Simulation summary

## 2H-NbSe2
r2SCAN+D3(BJ) results
remark: doubtful: a label or description may not fit the structure that was computed
elastic stiffness coefficient c33: 50.40 GPa
elastic stiffness coefficient c44: 7.45 GPa
lab value: C33 = 52 GPa, C44 = 19 GPa

## hexagonal MoPd7 (No. 187)
r2SCAN results
elastic stiffness coefficient c33: 346.0 GPa
elastic stiffness coefficient c44: 45.82 GPa
isotropic Poisson ratio (VRH): 0.362
polycrystalline longitudinal sound velocity: 4.964 km s⁻¹
v_t (polycrystal): 2.309 km s⁻¹
Debye temperature (elastic): 314.8 K

## W2NbS5Te (P3m1)
HSE06+D3(BJ) results
elastic stiffness coefficient c33: 89.96 GPa
elastic stiffness coefficient c44: 27.08 GPa
isotropic Poisson ratio (VRH): 0.211

## tetragonal Ga4ScV2 (No. 139)
r2SCAN results
elastic stiffness coefficient c33: 256.2 GPa
elastic stiffness coefficient c44: 84.60 GPa
isotropic Poisson ratio (VRH): 0.224
polycrystalline longitudinal sound velocity: 6.158 km s⁻¹
v_t (polycrystal): 3.671 km s⁻¹
Debye temperature (elastic): 487.3 K